## HgInTeI [P3m1], +1.6% biaxial strain in the (0001) plane
r2SCAN+D3(BJ) results
conduction-band effective mass: 0.14 m0

## CoPt5Si3 [I-4m2, #119]
PBEsol results
unit cell dimension a: 3.959 Å
c lattice constant: 16.81 Å
density: 14.10 g/cm^3
mean nearest-neighbour distance: 2.405 Å

## Ta2CoIrGe2 [Pmc2_1, #26], biaxial ε∥ = +2.4%, (100) plane
r2SCAN-L results
remark: doubtful: the average over energy may be far from the value at the Fermi level itself, and can even change the other way
density of states within about 0.4 eV of the Fermi energy: 0.431 states/eV per atom

## Cd2Mg4Se3S3 [P1]
M06-SX results
calculated smallest direct gap: 3.230 eV

## Au2AgSn4 [R-3m, #166]
PBEsol results
formation energy: -0.14 eV atom⁻¹

## AuScSe2 [P3m1, #156], in the AgScSe2 lattice
PBEsol results
calculated smallest direct gap: 0.570 eV

## ordered Hg0.25Cd0.75S0.25Te0.75 [R3m, #160]
PBEsol results
average volume per atom: 31.8 Å3/atom

## Pt2Pd3Si4 [P3m1], on the lattice of Pt2Ni3Si4
HISS results
remark: doubtful: it relaxed to a cell whose proportions differ from the given one's by over 8%
calculated band gap Eg: 0.00 eV

## TmMg3 [Pm-3m, #221], in the TmIn3 lattice
PBEsol+U results
density of states within about 0.2 eV of the Fermi energy: 0.707 states/eV per atom
mean magnitude of the group velocity on the Fermi surface: 5.919 10⁵ m/s
DOS spin polarization near EF: 0.53 %
maximum site-projected spin moment: 1.026 Bohr magnetons

## Cs2RbTl3I6 [C2/m, #12]
PET-OMAD-S (machine-learned potential) results
remark: without LO-TO splitting
highest optical phonon frequency at Γ: 71 1/cm

## TaIr3Al2 [P4/mmm, #123]
AM05 results
remark: doubtful: it includes the strain energy of another functional's geometry
formation energy: -0.84 eV atom⁻¹

## RePd6Au2 [C2/m], +1% biaxial strain in the (010) plane
r2SCAN results
unit cell dimension a: 8.923 Å
unit-cell edge length b: 3.905 Å
c lattice constant: 8.429 Å
density: 14.56 g/cm^3
mean nearest-neighbour distance: 2.736 Å
shortest Pd nearest-neighbour distance: 2.720 Å

## MgGa2O4 [Cmce, #64]
HSE06 results
conduction-band effective mass: 0.32 m0

## YLiO2 [P6_3/mmc, #194]
MACE-MPA-0 (machine-learned potential) results
wavenumber of the lowest-lying optical phonon at the Brillouin zone centre (negative if imaginary): 16.21 1/cm

## CaSnO3 [R-3, #148], applied [1-100]–[11-20] shear of +2.25%
PBEsol results
strong-absorption edge at α = 10 × 10⁴ cm⁻¹: 4.042 eV
spectral reflectance at 589 nm: 12.27 %
index of refraction at 589 nm: 2.078
extinction coefficient k at 589 nm: 0.000
index of refraction at 193 nm: 2.427
extinction coefficient k at 193 nm: 0.538

## Cr3Hf2Ta3C8 [P2/m, #10]
HISS results
density of states within about 0.4 eV of the Fermi energy: 0.140 states/eV per atom
DOS spin polarization near EF: 29.12 %
maximum site-projected spin moment: 2.553 Bohr magnetons

## BaSeBr [Immm, #71]
PBEsol results
remark: without LO-TO splitting
highest optical phonon frequency at Γ: 271 1/cm

## ScOBr [C2/m, #12], in the ScOI lattice
DD-r2SCANH results
calculated smallest direct gap: 6.105 eV

## Ba3MoN3 [Cmcm, #63]
HSE06 results
density of states within about 0.4 eV of the Fermi energy: 0.273 states/eV per atom

## WFe6Ir [P4/mmm, #123]
PBEsol results
average volume per atom: 12.0 Å3/atom

## IrCu7 [P-6m2, #187]
SevenNet-0 (machine-learned potential) results
formation energy: 0.24 eV atom⁻¹

## Ti6C2O [P4_2/mnm, #136]
PBEsol results
second-order elastic constant C33: 402.9 GPa
second-order elastic constant C44: 123.7 GPa
νH: 0.248
longitudinal wave velocity of the polycrystalline aggregate: 8.615 km/s
speed of sound (shear waves, polycrystal): 4.986 km/s
Debye temperature ΘD from the average sound velocity: 709.9 K

## NiAlCl6 [C2/m, #12], biaxial ε∥ = +4.5%, (100) plane
r2SCAN+rVV10 results
average volume per atom: 22.7 Å3/atom

## Mn3Fe3Co2Pt2 [P4mm], on the lattice of Mn3Fe3Co2Ni2
PBEsol results
remark: doubtful
mean nearest-neighbour distance: 2.383 Å
average Pt-site bond length (12 nearest neighbors): 2.530 Å

## Pu2O2S [P-3m1, #164], +2.4% [0001] uniaxial strain, lateral dimensions fixed
optPBE-vdW results
wavenumber of the lowest-lying optical phonon at the Brillouin zone centre (negative if imaginary): 74.69 1/cm

## CdI2-type ZrSe2, pressurized to 0.5 GPa
HISS results
calculated smallest direct gap: 2.108 eV
experiment: ZrSe2 (P-3m1) at ambient pressure: smallest direct gap 1.61 eV

## K2PdF3Cl [Amm2]
PBEsol results
remark: doubtful: two programs disagree under PBEsol
index of refraction at 193 nm: 0.880

## Ba2HFBr2 [P-4m2, #115]
HSE06 results
unit cell dimension a: 4.535 Å
c lattice constant: 7.453 Å
density: 4.922 g/cm^3
mean nearest-neighbour distance: 2.921 Å

## Mn13Co2 [C2/m, #12], pressurized to 2.5 GPa
PBEsol results
remark: doubtful
density of states within about 0.4 eV of the Fermi energy: 1.318 states/eV per atom
DOS spin polarization near EF: 10.59 %
maximum site-projected spin moment: 1.290 Bohr magnetons

## 27H-SiC [P3m1, #156], +1% biaxial (0001) strain at constant perpendicular cell length
HSE06 results
calculated band gap Eg: 2.83 eV
experiment: unstrained SiC (phase not stated): band gap 3.0 eV (indirect, at low temperature)

## SbS [P-3m1], +1% biaxial strain in the (0001) plane, other dimensions held
r2SCAN+D4 results
strain energy: 1.967 meV/atom
average in-plane normal stress (+ tensile, − compressive): 1.188 GPa

## ZrNbMo2N4 [P-3m1]
r2SCAN results
average volume per atom: 10.7 Å3/atom